compound	space group	system	method	result	experiment
MnTiO3-II	-	-1.6% biaxial strain in the (0001) plane	MACE-MPA-0 (machine-learned potential)	volume per atom 11.3 Å³/atom	unstrained MnTiO3 (R-3): volume = 10.89 Å³/atom (diffraction)
Ni4Co	R-3m, rhombohedral	+1.2% uniaxial strain along [0001]	DFT-PBEsol	cell parameter a 2.440 Å; cell parameter along the c axis 30.39 Å; crystallographic density Dx 9.341 g/cm3; mean NN distance 2.440 Å; shortest Co–neighbor distance in the first coordination shell 2.440 Å; maximum first-shell Co–neighbour separation r_max 2.455 Å	-
GaIn2NaI4	P2/m, monoclinic	-	DFT-PBEsol	shear modulus (VRH average) 7.91 GPa; modulus of elasticity (Hill average) 20.77 GPa; νH 0.313; polycrystalline longitudinal sound velocity 2.473 km s⁻¹; aggregate shear-wave velocity VS 1.291 km s⁻¹	-
AlB2-type TiB2	P6/mmm	+3.6% uniaxial strain along [11-20]	DFT-PBEsol	density of states within about 0.2 eV of the Fermi energy 0.131 states/eV per atom; strain energy Es 19.87 meV per atom; σ (uniaxial, tension positive) 21.51 GPa	-
Co3CrS4	P-43m, cubic	+2% biaxial strain in the (001) plane	DFT-PBEsol	strain energy Es 6.013 meV per atom; avg. in-plane stress (+ = tension) 3.049 GPa	-
Si2GeC3	Cm, monoclinic	-1.6% biaxial strain in the (100) plane	DFT-HSE06	theoretical band gap 2.46 eV	-
Ba2Cs2PAs	P4mm, tetragonal	-	DFT-r2SCAN	volume per atom 44.4 Å³/atom	-
Al5BNP3As2	Pm, monoclinic	-1% biaxial strain in the (100) plane	TM	theoretical band gap 0.00 eV	-
SnTeS4	P2/m	+1.5% shear strain between [100] and [010]	DD-PBE0	theoretical Eg (direct) 1.611 eV	-
monoclinic Ga2Se3	-	+1% uniaxial strain along [001]	DFT-r2SCAN	cell parameter a 6.732 Å; lattice parameter b 11.77 Å; cell parameter along the c axis 6.757 Å; crystallographic density Dx 4.944 g/cm3; mean NN distance 2.387 Å; shortest Se–neighbor distance in the first coordination shell 2.337 Å	Ga2Se3 (Cc): a = 6.66 Å (diffraction structure determination, on the paper's own axes)
PtSnS4	Pma2, orthorhombic	-	DFT-PBEsol	formation energy -0.47 eV per atom	-
Al3Cu2IrMn3	P-62m, hexagonal	at 12 GPa	DFT-PBEsol	total magnetic moment per atom 1.01 Bohr magnetons per atom	-
Ti5Ta4	I4/mmm, tetragonal	-	DFT-r2SCAN	density of states within about 0.2 eV of the Fermi energy 1.803 states/eV per atom	-
Zn3Mg2S5	I-4m2, tetragonal	-	PBEsol+D3(BJ)	formation energy -1.18 eV per atom	-
Tl2Cu2CaBa2O8	I4/mmm, tetragonal	at 8 GPa	DFT-PBEsol	volume per atom 13.5 Å³/atom	Tl2Cu2CaBa2O8 (I4/mmm) at ambient pressure: volume = 14.52 Å³/atom (diffraction)
SnNi6Cr	P4/mmm, tetragonal	+2% uniaxial strain along [001]	DFT-PBEsol	mean lateral strain ε_lat -0.669 %	-
Al5Ru6P	Immm, orthorhombic	-	DFT-PBEsol	lowest zone-center optical phonon frequency (negative if imaginary) 120.5 cm^-1	-
CuBSSe	Cc, monoclinic	+1.6% biaxial strain in the (100) plane	TASK	absorption edge at α = 10 μm⁻¹ 3.238 eV; 589 nm reflectivity 24.08 %; refractive index at 589 nm 2.927; extinction coefficient at 589 nm 0.001; refractive index at 193 nm 2.658; extinction coefficient at 193 nm 1.133	-
InZn2Sb2	I4/mmm, tetragonal	+2.4% biaxial strain in the (110) plane, other dimensions held	r2SCAN+SOC	density of states within about 0.2 eV of the Fermi energy 0.301 states/eV per atom; strain energy Es 5.039 meV per atom; avg. in-plane stress (+ = tension) 1.295 GPa	-
RhScBaO6	P312, trigonal	-	DFT-PBEsol	volume per atom 15.3 Å³/atom	-
In2MgSe4	P-42m, tetragonal	-	DFT-PBEsol	formation energy -0.71 eV per atom	-
WZnN2	P6_3mc, hexagonal	at 10 GPa	MACE-MPA-0 (machine-learned potential)	volume per atom 10.3 Å³/atom	-
SnCd2PbS4	Pmmm, orthorhombic	-	DFT-r2SCAN	crystallographic density Dx 6.161 g/cm3; mean NN distance 2.819 Å; cell parameter a 4.009 Å; lattice parameter b 5.677 Å; cell parameter along the c axis 8.040 Å; mean S-site bond distance (CN = 6) 2.839 Å	-
δ′-NbN	P6_3/mmc, hexagonal	at 1.5 GPa	LDA (VWN)	density of states within about 0.2 eV of the Fermi energy 0.326 states/eV per atom; ⟨vF⟩ 4.217 10⁵ m/s	-